DFT (r2SCAN) gives the (100) surface of Zr4NS (I41md) (7.9 Å film) a mean distance to the nearest neighbour of 2.255 Å, a distance between the film's outermost nuclei of 6.847 Å and a shortest distance between two atoms of 2.140 Å.
DFT (PBEsol) gives neutral interstitial Li in NbCoSr2O6 (Fm-3m) (40-atom simulation cell) (remark: doubtful) a net spin moment of the cell of 0.022 μB and a largest spin moment on one atom of 0.113 μB.
In the lab, ZnAl2Se4 (I-4) shows a band gap of 3.52 eV (at 13 K, by optical spectroscopy, on a single crystal). DFT (PBEsol) gives zinc aluminum selenide (I41/amd) a theoretical widest gap near the Fermi level of 1.503 eV and a theoretical gap between filled and empty levels of 1.503 eV.
DFT (PBEsol) predicts that zeta-V4C3(11-20) surface (4.3 Å thin film) has a theoretical band gap of 0.0 eV.
DFT (PBEsol) gives BiFe2SbO8 (Immm) (remark: not the ground state) a density of states within about 0.4 eV of the Fermi level of 0.460 states/eV per atom, a spin polarisation near the Fermi level of -45.04 % and a largest spin moment on one atom of 1.960 μB.
As measured, AgTi2 (I4/mmm) has a = 2.96, c = 11.85 Å (MoSi2 type (C11b), converted to the accepted unit cell). DFT (r2SCAN) gives AgTi2 (I4/mmm) a lattice constant a of 2.933 Å, a lattice constant c of 11.91 Å, a density of 6.600 g/cm³, a mean distance to the nearest neighbour of 2.830 Å and a shortest distance between two atoms of 2.789 Å.
mBEEF gives a neutral Ni vacancy in MgHfNi4 (F-43m) (24-atom cell) a density of states within about 0.4 eV of the Fermi level of 0.733 states/eV per atom.
DFT (r2SCAN) predicts that Ga3AuRh(110) surface (C2/m) (8.7 Å thin film) has a theoretical band gap of 0.0 eV.
hybrid DFT (HSE06) predicts that a Mn dopant on a Co site (next to 2 Co, 4 Cr and 6 Hf) in CoCrHf (Amm2) (sublattice concentration 1/12) has a substitution energy of 1.3 eV.
DFT (r2SCAN) predicts that a neutral In monovacancy (site 2 of 2) in Al3In4Sb7 (Imm2) (28-atom simulation cell) has a mean outward shift of the defect site's first shell of neighbours of -0.366 Å and a largest shift of a host atom of 0.456 Å.
DFT (r2SCAN) predicts that CuAu2Ta(110) surface (P4mm) (8.1 Å thin film) has a mean distance to the nearest neighbour of 2.672 Å, a distance between the film's outermost nuclei of 6.394 Å and a shortest distance between two atoms of 2.601 Å.
DFT (LDA) gives MgRbP (P4/nmm) (remark: doubtful: the result may owe much to the strain of another method's geometry) a theoretical band gap of 1.3 eV.
r²SCAN+SOC gives a Br dopant on a Te site (next to 4 Hg) in Hg4CdTe5 (I-4) (Br doping level: 6.67%) a theoretical gap between filled and empty levels of 0.000 eV.
DFT (PBEsol) gives MoTiC(11-20) surface (R3m) (9.1 Å thin film) a surface energy of 3.4 J/m2.
HSE12s predicts that Mo2WTa (Immm) has a density of states within about 0.2 eV of the Fermi level of 0.339 states/eV per atom and a mean Fermi velocity of 8.544 10⁵ m/s.
PET-OMAD-S (machine-learned potential) gives Al3PdCa3Ge2 (P-62m) (remark: without LO-TO splitting) a highest zone-center phonon frequency of 319 cm-1.